Calculated properties

compound; symmetry; case; method; result; experiment
SnCaSiO5; No. 15; -; vdW-DF-cx; "cell length a 6.680 Å; b-axis lattice constant 8.937 Å; c lattice constant 7.153 Å; interaxial angle β 113.30 °"; a = 6.668 Å (X-ray diffraction, on the paper's own axes)
In2Na2GeSe6; No. 9; -; SCAN; "cell length a 12.690 Å; b-axis lattice constant 8.208 Å; c lattice constant 12.910 Å; interaxial angle β 108.66 °"; -
CdCl2-type NiI2; R-3m; -; HSE06+D3; spin magnetic moment of Ni 1.52 μ_B; ordered moment 1.6 μB (for Ni, at 4.2 K)
B33 ZrNi; Cmcm; -; BEEF-vdW; enthalpy of formation -0.5 eV per atom; formation enthalpy -101 kJ/mol (298 K, direct synthesis calorimetry)
C40 CrSi2; P6222; -; AM05; V/N 12 A^3/atom; volume 12.02 Å³/atom (diffraction)
In4P6S18; No. 14; using the r2SCAN-rVV10 relaxed structure; HISS; calculated energy band gap 3.0 eV; -
Cu3Mg(OH)6Cl2; P-3m1; -; revPBE+D3; "longitudinal sound speed 4.95 km s⁻¹; shear sound velocity 2.84 km s⁻¹; ΘD 422 K"; -
CrF3; R-3c; -; DFT (LDA); V/N 11 A^3/atom; -